compound; symmetry; case; theory; result; lab value
Cu2AgPS4; No. 31; biaxial ε∥ = +1.6%, (001) plane; B3PW91; calculated direct band gap 2.842 eV; -
8H-zinc sulphide; -; biaxial ε∥ = +1.6%, (11-20) plane; GW (G0W0 from r²SCAN); calculated direct band gap 3.442 eV; unstrained ZnS (8H, P63mc): band gap = 3.83 eV
GaBP2; P-4m2; +1% uniaxial strain along [001]; MN12-SX; calculated direct band gap 1.518 eV; -
InAl3P3As; Pmm2; at 1.5 GPa; DFT (r2SCAN); calculated direct band gap 1.850 eV; -
Sr2SbSnP; No. 11; -; rev-vdW-DF2; calculated direct band gap 0.707 eV; -
Cd4SSeTe2; No. 160; -; r²SCAN+SOC; calculated direct band gap 0.251 eV; -
Pt2HfS6; No. 12; -; optB88-vdW; calculated direct band gap 1.207 eV; -
germanium monoselenide (GeSe); No. 166; -; HSEsol; calculated direct band gap 0.356 eV; GeSe (Pnma): smallest direct gap = 1.15 eV (single crystal, room-temperature absorption)
TlHSe; No. 2; -; HSE06+D3(BJ); "calculated direct band gap 1.199 eV; mh* (harmonic average over directions) 1.407 m_0; polycrystalline shear modulus in the Voigt-Reuss-Hill approximation 10.02 GPa; polycrystalline Young's modulus (Hill) 24.16 GPa; Poisson's ratio (Voigt–Reuss–Hill average) 0.206"; -
TlLiS; No. 156; +3.38% [0001]/[1-100] shear strain; DFT (LDA); calculated direct band gap 1.741 eV; -
ordered BaSe0.5Te0.5; No. 123; -; hybrid DFT (HSE06); calculated direct band gap 2.505 eV; -
GaAlB2P4; Pm; -; PBE0; calculated direct band gap 1.989 eV; -